{"formula": "hexagonal perovskite cesium magnesium trichloride", "xc": "HSE06@PBE", "calculated E_gap [eV]": 6.45, "measured": "band gap 8.5 eV"}
{"formula": "cubic W-Al compound W3Al", "sg": "Pm-3n, cubic", "xc": "r2SCAN meta-GGA", "lowest optical phonon frequency at Γ (imaginary shown as negative) [1/cm]": 129.4}